DFT results

HfMoN₂ (space group P6̄m2, no. 187), (112̄0) facet, 5.9 Å film by PBEsol -> surface energy 2.47 J/m2
HfZrO4 (space group P-4m2), neutral O vacancy (10-fold site), under +2.4% of biaxial strain in the (001) plane, 48-atom cell by LDA -> mean outward shift of the defect site's first shell of neighbours -0.051 Å, largest shift of a host atom 0.269 Å
WVO₄ (space group P6̄m2, no. 187), F-on-O substitution (next to 3 V), 1 in 16 by PBE+D3(BJ) (remark: doubtful) -> lattice constant c 9.827 Å
HfNb3C2N2 (space group P-6m2), B substituting for N, 1 in 8 by PBE -> lattice constant a 3.115 Å, lattice constant c 10.81 Å, mean distance from the doped site to its 6 nearest neighbours 2.276 Å, change in volume per atom 0.969 %
GeSb₂Te₄ (GST124) (space group R3m, no. 160), 2D form, 2 layers by rev-vdW-DF2 -> mean distance to the nearest neighbour 2.985 Å, height between the outermost atoms 24.98 Å, mean spacing of the layers 13.90 Å
Ru₂RhAl₃ (space group P3̄m1, no. 164) by MACE-MPA-0 (machine-learned potential) -> volume 13.6 Å³/atom
alpha-tin, (110) facet, 4.6 Å film, hydrogen-capped by PBEsol -> distance between the film's outermost nuclei other than H 2.219 Å, shortest distance between two atoms other than H 2.789 Å
ZnSn₂O₅ (space group Cmcm, no. 63), (001) facet, 15.6 Å film by PBE+D3 (remark: doubtful: it includes the strain energy of another functional's geometry) -> surface energy 1.80 J/m2
NbMo2WTe8 (space group Pm) by PBE+D3(BJ) -> density 8.427 g/cm³, mean distance to the nearest neighbour 2.744 Å, lattice constant a 6.387 Å, lattice constant b 3.496 Å, lattice constant c 13.18 Å, β of the conventional cell 94.22 °
Ti₃Co₂NiSi₃ (space group Amm2, no. 38), (110) facet, 7.0 Å film by PBE -> surface energy 2.55 J/m2
zinc blende cadmium sulfide (space group F4̄3m, no. 216), (110) facet, 4.2 Å film by LDA -> ionization energy 6.24 eV; vs measured: CdS (phase not stated): ionisation energy 6.7 eV (single crystal, (110) face, 1x1 surface)
AgP₂VSe₆ (space group C2, no. 5) by PBE -> net magnetic moment 0.20 μB/atom; vs measured: saturation moment per atom 0.15 μB (isothermal magnetization)
MgSnP₂ (space group I4̄2d, no. 122) by r2SCAN -> lattice constant a 5.893 Å, lattice constant c 11.49 Å
Ag₃In₂BiO₆ (space group C2/m, no. 12), neutral Bi self-interstitial, 36-atom cell, from the pure elements by PBEsol -> formation energy 2.16 eV
Ba₃Ti₂SnO₉ (space group Cmm2, no. 35), N-on-O substitution (next to 2 Sn), 5.56% N by TPSS -> net spin moment of the cell 1 μB, largest spin moment on one atom 0.547 μB
WGeSi (space group I4mm, no. 107) by SevenNet-l3i5 (machine-learned potential) -> bulk modulus 216 GPa
layered lithium niobite, neutral O vacancy, 32-atom cell, from the pure elements by r2SCAN -> formation energy 6.04 eV
RbZrFeAs₂ (space group I4̄m2, no. 119), (100) facet, 8.4 Å film by PBEsol -> mean distance to the nearest neighbour 2.660 Å, distance between the film's outermost nuclei 6.633 Å, shortest distance between two atoms 2.315 Å
HfN (hafnium nitride) (space group Immm, no. 71) by PBEsol -> density of states within about 0.4 eV of the Fermi level 0.303 states/eV per atom
Sc₃InN₄ (space group P4/mmm, no. 123), (110) facet, 6.8 Å film by PBEsol -> surface energy 1.19 J/m2
GaSn7Ge8 (space group Cm), close pair by PW91 (remark: doubtful: it includes the strain energy of another functional's geometry) -> interaction energy of the pair (negative for attraction) 0.283 eV
W₃MoO₁₂ (space group Pmm2, no. 25), neutral interstitial H, 32-atom cell by PBE (remark: doubtful: the cells may differ in a second way, such as a distortion that only some of them made, so their differences needn't come from the stated change) -> calculated widest gap near the Fermi level 0.408 eV, calculated gap between filled and empty levels 0.408 eV
cubic lithium iodide, (110) facet, 4.3 Å film by r2SCAN -> electron affinity 1.80 eV; vs measured: LiI (Fm-3m): electron affinity 1.4 eV
PbSe (lead selenide) (space group Cmcm, no. 63) by LDA -> calculated smallest direct gap 0.621 eV; vs measured: PbSe (rocksalt, Fm-3m): smallest direct gap 0.29 eV (300 K)
PdNiGaAs (space group Pmn2₁, no. 31) by PBEsol -> formation energy -0.43 eV/atom
BiSb₃SeTe₅ (space group Cm, no. 8), neutral Te vacancy (site 2 of 5), 30-atom cell by HSEsol (remark: doubtful) -> calculated gap between filled and empty levels 0.296 eV
Pb₄Se₃S (space group Pm3̄m, no. 221) by PBEsol -> highest zone-centre vibration of the computed cell 95.29 cm⁻¹, energy of mixing from PbS and PbSe in the Fm-3m structure 9.377 meV/atom
Cr₂PAs (space group Pmn2₁, no. 31) by PBEsol -> volume 12.7 Å³/atom
Ge₁₁AsSi₄ (space group Cm, no. 8), close pair by LDA (remark: doubtful: it includes the strain energy of another functional's geometry) -> interaction energy of the pair (negative for attraction) 0.045 eV
Hf₃N₄ (hafnium(IV) nitride) (space group Fd3̄m, no. 227) by HSE06@PBE -> calculated band gap 2.00 eV; vs measured: Hf3N4 (cubic Th3P4 type, I-43d): band gap 1.8 eV (nearly direct; spectroscopy combined with theory, soft X-ray spectroscopy)
Sc₂TaNbO₈ (space group P2, no. 3) by PBE -> bulk modulus 172 GPa
β-tin nitride by PET-OMat-S (machine-learned potential) -> elastic constant C44 20.22 GPa, Poisson's ratio (Hill average) 0.376, Vickers hardness (empirical estimate) 4.481 GPa, longitudinal speed of sound in a polycrystal 5.113 km/s, transverse speed of sound in a polycrystal 2.281 km/s, elastic Debye temperature 297.2 K; vs measured: Sn3N4 (Fd-3m): nanoindentation hardness 13 GPa (polycrystal, load 0.003 N, nanoindentation)